Formula, Symmetry, Case, Functional, Remark, Result, measured
GaAlN2, R3m, -, PBE, -, theoretical direct band gap 2.868 eV, -
In6 N8 Si1 Zn1, #6, -, WC, -, ΔEf -0.28 eV per atom, -
In2 Sn1 Te4, -, "freestanding sheet, with the lattice vectors of SnSc2Te4", r2SCAN+SOC, -, density of states N(E) averaged over approximately EF ± 0.2 eV 0.244 states/eV per atom, -
Cl1 In1 Li1 P1, #187, -, revPBE, doubtful: it includes the strain energy of another functional's geometry, ΔEf -0.37 eV per atom, -
O6 Re1 W1, #123, -, LDA, doubtful, ΔEf -2.21 eV per atom, -
Ge2 Mg1 O4 Zn1, #8, -, PBEsol, -, CBM effective mass 0.64 m_e, -
S3 Se1 Sn2, #156, "-3.6% (0001) biaxial strain, out-of-plane dimension fixed", PBE+D3(BJ), -, theoretical electronic band gap 0.26 eV, -
Ru3Ir5, Amm2, -1.2% biaxial strain in the (001) plane, PET-OMat-S (machine-learned potential), -, E(ε) − E(0) 8.302 meV per atom; mean in-plane stress σ∥ (positive = tensile) -7.915 GPa, -
Si7C3Ge4, R3m, -2% biaxial strain in the (0001) plane, LDA, -, density of states N(E) averaged over approximately EF ± 0.4 eV 0.166 states/eV per atom, -
As2 Cl2 Fe1 Nb1, #187, -, PBE, -, magnetic moment 0.04 μB/atom, -
S1 Sn8 Te7, #47, "biaxial ε∥ = -2%, (100) plane", PBEsol, -, distance from Sn to its farthest first-shell neighbor 3.218 Å; out-of-plane strain normal to (100) 1.408 %, -
cubic PbZrO3, -, -, PBEsol, without LO-TO splitting, ω_max(Γ) 556 cm⁻¹, -
C1 N3 Nb4, #65, -, MACE-MPA-0 (machine-learned potential), -, atomic volume 11.1 Å³ per atom, -
As1 Ga4 P2 Sb1, #111, with the lattice vectors of In4P2AsSb, r²SCAN, -, mean distance to the closest neighbouring atom 2.625 Å; average Ga-site bond length (4 nearest neighbors) 2.651 Å, -
Ag1 F6 In1 Rb2, #225, -, rSCAN, -, atomic volume 17.6 Å³ per atom, -
Mo1 O12 W3, #25, "biaxial ε∥ = -1.6%, (001) plane", PBEsol, -, distance from W to its farthest first-shell neighbor 1.877 Å; out-of-plane strain normal to (001) 1.830 %, -
N7 Ti1 Zr6, #166, "biaxial ε∥ = +1.5%, (0001) plane", PBE, -, theoretical electronic band gap 0.00 eV, -
K6ZnS4, P63mc, -, HSE06@PBE, -, theoretical direct band gap 2.976 eV, -
Hf3Mo2CrN6, P3m1, -, PBEsol, not the ground state, ΔEf -0.97 eV per atom, -
B1 Fe1 Ni1, #46, at 4 gigapascals, PBEsol, -, atomic volume 8.6 Å³ per atom, -
Bi3 Sb5, #160, "biaxial ε∥ = +1.5%, (0001) plane", PBEsol, -, atomic volume 32.3 Å³ per atom, -
Ta2 W1, #139, with the lattice vectors of WMo2, PBE, -, density of states N(E) averaged over approximately EF ± 0.2 eV 0.862 states/eV per atom; mean Fermi speed 5.805 10⁵ m/s, -
PtGe, P213, -, MACE-MPA-0 (machine-learned potential), -, atomic volume 16.6 Å³ per atom, PtGe (Pnma): volume 16.14 Å³/atom (diffraction)
cubic perovskite CsSrF3, -, -, PET-OMat-S (machine-learned potential), without LO-TO splitting, ω_max(Γ) 323 cm⁻¹, -
Li2Gd2FeGa8, I4/mmm, -, PBE+U, -, lattice parameter a 4.250 Å; c 26.09 Å, -
Cd1 Cu2, #194, "ε_[11-20] = +1%, uniaxial", PBEsol, -, density of states N(E) averaged over approximately EF ± 0.4 eV 0.353 states/eV per atom; E(ε) − E(0) 0.423 meV per atom; applied uniaxial stress (σ > 0 for tension) 1.044 GPa, -
B1 MgS, -, "ε_[001] = -0.5%, uniaxial", GW (G0W0 from PBE), -, theoretical electronic band gap 4.22 eV, -
Cd1 Se2 Zn1, #160, -, Stillinger-Weber (force field), -, atomic volume 25.1 Å³ per atom, -
F1 Tl1, #225, -, rVV10, -, harmonic average of the effective mass of holes over crystal directions 0.474 m_e, -
As2 Ga2 In3 P3, #160, at 4 gigapascals, BLYP, -, theoretical direct band gap 0.253 eV, -
C5 Si4 Sn1, #119, -, LDA, -, harmonic average of the effective mass of holes over crystal directions 0.525 m_e, -
C1 Mo1, #63, with the lattice vectors of MoB, optB88-vdW, -, density of states N(E) averaged over approximately EF ± 0.2 eV 0.489 states/eV per atom; mean Fermi speed 5.275 10⁵ m/s, -